According to HSE06, Ti₄RuAg (No. 123) has a formation enthalpy of -0.34 eV atom⁻¹.

At the r2SCAN+rVV10 level, Cu2TiBr6 (R-3) shows a formation enthalpy of -1.08 eV atom⁻¹.

At the MS0 level, MgNb₂O₆ (No. 12) (remark: doubtful: it includes the strain energy of another functional's geometry) shows a formation enthalpy of -2.90 eV atom⁻¹. In experiments on MgNb2O6 (Pbcn), the formation enthalpy is -2576 kJ/mol (powder, DSC heat of reaction of MgO with Nb2O5).

At the MACE-MPA-0 (machine-learned potential) level, Pd6Ag3AuSn2 (Cm) shows a formation enthalpy of -0.30 eV atom⁻¹.

According to LDA, Rb₂TeS₂F₄ (No. 12) (remark: doubtful: it includes the strain energy of another functional's geometry) has a formation enthalpy of -1.81 eV atom⁻¹.

At the r2SCAN+rVV10 level, MnCr₇ (No. 139) (remark: doubtful) shows a formation enthalpy of 0.01 eV atom⁻¹.

At the HSE06+D3(BJ) level, ZrPt3S3Se5 (Pm) shows a formation enthalpy of -0.73 eV atom⁻¹.

According to r2SCAN+D3(BJ)-ATM, Cu₂GaAlO₄ (No. 51) has a formation enthalpy of -1.90 eV atom⁻¹.

At the PBEsol level, Ti₆HfTa₂In₃ (No. 65) shows a formation enthalpy of -0.14 eV atom⁻¹.

According to PBEsol, TaMoCN (P-3m1) has a formation enthalpy of -0.53 eV atom⁻¹.

According to rVV10, LaAlSb2S6 (R3m) has a formation enthalpy of -0.92 eV atom⁻¹.

At the HSE06 level, WCu₂Ni (No. 47) shows a formation enthalpy of 0.42 eV atom⁻¹.

At the r2SCAN level, AgCu₂Br₄ (No. 82) shows a formation enthalpy of -0.52 eV atom⁻¹.

According to rSCAN, Ti4V4C3N (I4mm) (remark: doubtful: it includes the strain energy of another functional's geometry) has a formation enthalpy of -0.87 eV atom⁻¹.

At the MACE-MPA-0 (machine-learned potential) level, NiAuAgIn₂ (No. 156) shows a formation enthalpy of -0.06 eV atom⁻¹.

According to LDA, AgCuAl4 (P4/mmm) has a formation enthalpy of -0.15 eV atom⁻¹.

According to r2SCAN+SOC, VTiGe₄ (No. 12) has a formation enthalpy of -0.15 eV atom⁻¹.

According to PET-OMat-S (machine-learned potential), Sr5Ca3N4Se (Cm) has a formation enthalpy of -0.82 eV atom⁻¹.

At the TM level, Ti₃Ir₂NiAl₃ (No. 189) shows a formation enthalpy of -0.76 eV atom⁻¹.

According to optB88-vdW, Na2LiSb (F-43m) has a formation enthalpy of -0.53 eV atom⁻¹.

At the mBEEF level, HfRh₃B (No. 221) shows a formation enthalpy of -0.84 eV atom⁻¹.

At the HSE06 level, Ca₃Al₄Cd₂ (No. 189) (remark: doubtful: it includes the strain energy of another functional's geometry) shows a formation enthalpy of -0.25 eV atom⁻¹.

At the PBEsol level, L12 Ni3Co (Pm-3m) shows a formation enthalpy of 0.01 eV atom⁻¹.

At the HSE06 level, Zn₂SnSiAs₄ (No. 121) shows a formation enthalpy of -0.26 eV atom⁻¹.

At the r2SCAN level, MgZnZrTiN₄ (No. 10) shows a formation enthalpy of -1.26 eV atom⁻¹.

At the rev-vdW-DF2 level, Fe₂Ta₂Te₅Se (No. 6) (remark: doubtful: it includes the strain energy of another functional's geometry) shows a formation enthalpy of -0.28 eV atom⁻¹.

According to r2SCAN, SnZn₄Se₄Te (No. 160) (remark: doubtful: it includes the strain energy of another functional's geometry) has a formation enthalpy of -0.50 eV atom⁻¹.

At the WC level, CuInSn (P42/mmc) (remark: doubtful: it includes the strain energy of another functional's geometry) shows a formation enthalpy of -0.04 eV atom⁻¹.

At the MACE-MPA-0 (machine-learned potential) level, Mg₂Zn₃S₂Te₃ (No. 44) shows a formation enthalpy of -0.74 eV atom⁻¹.

At the PET-OMAD-S (machine-learned potential) level, La₂ScSi₂ (No. 71) shows a formation enthalpy of -0.65 eV atom⁻¹.

At the r2SCAN level, ScPdIn (Cmcm) shows a formation enthalpy of -0.77 eV atom⁻¹.

At the LDA level, Ca₂C (No. 225) shows a formation enthalpy of 0.41 eV atom⁻¹.